DFT results

| compound | symmetry | system | functional | result | experiment |
|---|---|---|---|---|---|
| ordered In₀.₂₅Al₀.₇₅As | P4̄3m, cubic | - | GGA-PBEsol | cell volume per atom 24 Å³/atom | - |
| rock-salt BaS | Fm-3m | at 4 GPa | GW (G0W0 from PBEsol) | calculated Eg 3.2 eV | BaS (NaCl structure, Fm-3m) at ambient pressure: band gap = 3.81 eV (2 K, indirect, X-Gamma) |
| MgHgS2 | P-4m2 | - | GGA-PBEsol | ΔEf -0.8 eV per atom | - |
| niobium hemicarbide (Nb₂C) | P3̄m1, trigonal | - | PET-OMat-S (machine-learned potential) | ΔEf -0.5 eV per atom | Nb2C (phase not stated): formation enthalpy = -45.4 kcal/mol (298 K) |
| MgZn₂S₂Te | P3m1, trigonal | - | GGA-PBEsol | ΔEf -0.8 eV per atom | - |
| Mg3Sb2 | P-3m1 | +3% biaxial strain in the (0001) plane | GGA-PBEsol | lowest ω_opt(Γ) (< 0 if imaginary) 68.91 cm^-1 | - |
| purple plague (gold dialuminide) | Fm3̄m, cubic | +0.8% isotropic strain within the (110) plane | GGA-PBEsol | cell volume per atom 18 Å³/atom | unstrained AuAl2 (Fm-3m): volume = 18.00 Å³/atom (diffraction) |
| fluorite-type PtSn₂ | Fm3̄m, cubic | - | GGA-PBE | average DOS within approximately ±0.2 eV of the Fermi level 0.333 states/eV per atom; average vF 9.106 10⁵ m/s | - |
| TiAgCu₂ | I4̄m2, tetragonal | - | GGA-PBEsol | (ρλ)_avg over directions 11.01 10⁻¹⁶ Ω m²; resistivity–mean free path product in the basal plane 9.100 10⁻¹⁶ Ω m²; ρλ along the c-axis 19.01 10⁻¹⁶ Ω m²; Voigt-Reuss-Hill Poisson ratio ν_VRH 0.365; longitudinal wave velocity of the polycrystalline aggregate 4.931 km s⁻¹; vt (polycrystal) 2.276 km s⁻¹ | - |
| NbVC | P3m1 | - | PET-OMAD-S (machine-learned potential) | ΔEf -0.5 eV per atom | - |
| 3C-carborundum | - | +1% isotropic strain within the (001) plane | HSEsol | calculated direct band gap 5.657 eV | unstrained SiC (3C, F-43m): smallest direct gap = 6.0 eV (298 K) |
| ordered Sc₀.₅Al₀.₅N | P4/mmm, tetragonal | uniaxially strained by +3.6% along [110], zero transverse strain | B3LYP | calculated direct band gap 2.342 eV | - |